DFT results

[optB88-vdW] Nd2Zr2O7 (Fd-3m) (remark: without LO-TO splitting): highest zone-center phonon = 737 cm⁻¹
[DD-r2SCANH] rock-salt NaF, geometry optimized with r2SCAN: calculated least direct gap = 13.16 eV; vs expt.: optical gap 10.6 eV (lowest absorption peak)
[AM05] wurtzite GaN (P63mc): bulk modulus = 186 GPa; vs expt.: bulk modulus 188 GPa (hexagonal)
[r2SCANh] Bi2ZnB2O7 (No. 32): isotropic shear modulus = 50.7 GPa, isotropic Young's modulus = 131 GPa, isotropic Poisson's ratio = 0.291, elastic constant C11 = 176 GPa, elastic constant C12 = 65.2 GPa, elastic constant C13 = 73.4 GPa
[r2SCANh] rock-salt YbS (No. 225): formation energy = -2.5 eV per atom; vs expt.: formation enthalpy -97.9 kcal/mol (298 K)
[DFT-HSE06] Zr2Ga (No. 140): magnetic moment = 0.0 μB per atom
[r2SCAN+D3] Pb3BiV3O12 (Cc): volume = 16 Å³ per atom
[MS2] tetragonal Na3SbS4 (No. 114): formation energy = -0.9 eV per atom